rhombohedral Ru4GeSi3 in No. 146, pressure: 8 GPa / HISS / calculated direct gap E_g,dir: 1.056 eV
hexagonal zinc telluride (ZnTe) in No. 181, +2.25% strain along the [0001] axis, no transverse cell relaxation / DD-RSH-CAM / calculated direct gap E_g,dir: 1.364 eV [experiment: unstrained ZnTe (F-43m): band gap 2.39 eV (2 K)]
Y2CS in R3m, -2.25% biaxial strain in the (11-20) plane / PBEsol0 / calculated direct gap E_g,dir: 1.605 eV
GaAl2P3 in I-4m2 / HSE06 / calculated direct gap E_g,dir: 2.621 eV
two-layer pseudowollastonite (calcium metasilicate) in No. 15, [001] axis strained uniaxially by +2.4% / HSE06 / calculated direct gap E_g,dir: 6.532 eV
trigonal GaAl5N3P3 in No. 156 / HSE06 / calculated direct gap E_g,dir: 0.195 eV
monoclinic Ba2SrCaO4 in No. 10, shear strain of +5.4% between the [100] and [010] directions / HSE06 / calculated direct gap E_g,dir: 3.568 eV
YOBr in P4/nmm, on the lattice of LaOBr / evGW0@PBEsol / calculated direct gap E_g,dir: 5.737 eV
orthorhombic thallium oxychloride (TlOCl) in No. 59 / M06-2X / calculated direct gap E_g,dir: 5.082 eV
ZnGa2SiN4 in I-42m / DD-r2SCANH+SOC / calculated direct gap E_g,dir: 4.529 eV
cubic cuprous oxide (Cu2O) in No. 224 / B3LYP / calculated direct gap E_g,dir: 2.515 eV [experiment: band gap 2.1 eV (298 K)]
monoclinic Cu2Ga2SeTe3 in No. 5, ε_biax = -1.2% in the (001) plane / HSE06 / calculated direct gap E_g,dir: 1.340 eV / strain energy: 2.189 meV per atom / half-trace of the in-plane stress tensor (compression negative): -1.137 GPa